First-principles data

- Cd$_{2}$SSe (No. 166): PET-MAD-S 1.6 (machine-learned potential) volume 22 Å³/atom
- GePbCSn (No. 160): PBE density of states within about 0.2 eV of the Fermi level 0.440 states/eV per atom
- Mo$_{2}$Te$_{3}$S, sheet, in-plane strain: +1.2%, biaxial: PBEsol energy relative to the unstrained cell 3.335 meV/atom, mean in-plane stress, positive in tension 1.405 N/m
- NbHfSr₂O₆ (I4/m, tetragonal): r2SCAN volume 13 Å³/atom
- La$_{2}$ScAlO$_{6}$ (No. 123): r2SCAN calculated smallest direct gap 3.403 eV
- Ge3Ga2Se6 (R3m): rev-vdW-DF2 formation energy -0.3 eV/atom
- Zn$_{3}$CdSn$_{2}$O$_{8}$ (No. 6), uniaxial strain ∥ [001]: -2.4%: PBEsol mean electron effective mass 0.16 m_e
- BaSrRu2O6 (P4/mmm), -4.5% biaxial strain in the (001) plane: PBE density of states within about 0.2 eV of the Fermi level 0.702 states/eV per atom, energy relative to the unstrained cell 49.82 meV/atom, mean in-plane stress, positive in tension -12.44 GPa
- WAl$_{3}$N$_{2}$ (No. 44): LAK density of states within about 0.2 eV of the Fermi level 0.378 states/eV per atom
- NbW$_{2}$S$_{5}$Se, sheet: PBE (remark: doubtful) work function 5.8 eV
- CoNi4Cu5 (P-6m2), -3% biaxial strain in the (0001) plane: PBEsol density of states within about 0.2 eV of the Fermi level 0.864 states/eV per atom, spin polarisation near the Fermi level -22.92 %, largest spin moment on one atom 1.484 μB, energy relative to the unstrained cell 28.59 meV/atom, mean in-plane stress, positive in tension -15.16 GPa
- CaO, at 4 GPa: PW91 calculated band gap 3.7 eV; vs experiment: CaO (Fm-3m) at ambient pressure: band gap = 7.0 eV
- Pb$_{2}$SSe (No. 129), (001)-plane biaxial strain: +1.5%: r2SCAN calculated band gap 0.7 eV; vs experiment: unstrained PbS0.5Se0.5 (alloy, Fm-3m): band gap = 0.33 eV (300 K)
- FeZnB8 (C2/m): PET-OMat-S (machine-learned potential) shear modulus (Hill average) 105.7 GPa, Young's modulus (Hill average) 266.1 GPa, Poisson's ratio (Hill average) 0.258, longitudinal speed of sound in a polycrystal 8.758 km/s, transverse speed of sound in a polycrystal 5.000 km/s, elastic Debye temperature 821.8 K
- Ag$_{2}$Cl$_{3}$ (No. 167): r2SCAN density 4.677 g/cm³, mean distance to the nearest neighbour 2.629 Å, lattice constant a 6.588 Å, lattice constant c 18.26 Å, mean distance from the Cl site to its 4 nearest neighbours 2.660 Å
- Ga$_{2}$NP (No. 115), -3.6% [100] uniaxial strain, lateral dimensions fixed: PET-MAD-S 1.6 (machine-learned potential) energy relative to the unstrained cell 14.91 meV/atom, uniaxial stress, positive in tension -8.632 GPa